Calculated properties

HSEsol run on lanthanum scandate (LaScO3) (space group R-3c, No. 167), 4 GPa finished: computed energy gap = 5.8 eV [lab value: LaScO3 (Pnma) at ambient pressure: band gap 6.0 eV (onset of optical conductivity)]
DFT (PBEsol) run on tantalum diselenide (TaSe2), isolated sheet, with the lattice vectors of MoSe2 finished: work function Φ = 5.3 eV
CHGNet 0.3.0 (machine-learned potential) run on antifluorite magnesium stannide finished: isotropic aggregate V_P = 3.536 km s⁻¹, polycrystalline shear wave velocity = 1.084 km s⁻¹, Debye temperature from elastic constants = 123.6 K [lab value: Debye temperature 340 K (from elastic constants, from measured elastic constants)]
DFT (PBE) run on FeCoB2 (space group P2_1/m, No. 11), +1% axial strain in the [100] direction finished: computed energy gap = 0.0 eV
PW91 run on Ga2NAs (space group Pm) finished: N(E) within ~0.4 eV of E_F = 0.091 states/eV per atom
DFT (PBEsol) run on Y2ScGaN4 (space group P2/m, No. 10) finished: heat of formation = -1.4 eV/atom
DFT (PBE) run on TaRuCoIn (space group P4mm) (remark: doubtful) finished: maximum local spin moment = 0.424 μB, intraband plasma frequency ω_p (E ∥ c) = 2.082 eV, ρ_0 × λ (∥ c) = 29.48 10⁻¹⁶ Ω m²
SevenNet-l3i5 (machine-learned potential) run on Ge3C2Si (space group P6_3/mmc, No. 194) (remark: without LO-TO splitting) finished: highest-frequency Γ mode without LO–TO splitting = 307 cm^-1
HSE03 run on manganese gallium nitride (Mn3GaN) (space group Pm-3m, No. 221) finished: magnetic moment = 1.9 Bohr magnetons per atom
DFT-LDA run on In4NAs3 (space group Pmm2, No. 25) finished: cell volume per atom = 24 Å³/atom
r2SCAN meta-GGA run on In6Se5S, sheet, +1% biaxial strain in its plane finished: conduction band minimum below the vacuum level = 4.4 eV
GFN1-xTB (tight binding) run on GeSi9 (space group R3m, No. 160) finished: computed energy gap = 0.5 eV
PET-OMat-S+D3(BJ) (machine-learned potential) run on 1T-hafnium disulfide (space group P-3m1, No. 164), ε_biax = +1% in the (0001) plane finished: lowest ω_opt(Γ) (< 0 if imaginary) = 141.8 cm^-1
EAM (force field) run on PdCoNi (space group P-6m2, No. 187) finished: cell volume per atom = 13 Å³/atom
DFT (PBEsol) run on TaNbO5 (space group P2/m, No. 10), +2.25% shear, axes [010] and [100] finished: ⟨d_NN⟩ = 1.896 angstrom, shortest bond length from Nb to its first coordination sphere = 1.849 angstrom, first-shell Nb bond distance (max.) = 2.210 angstrom
DFT (PBEsol) run on tungsten diselenide (WSe2), isolated sheet, isotropic in-plane strain of +1% finished: computed energy gap = 1.6 eV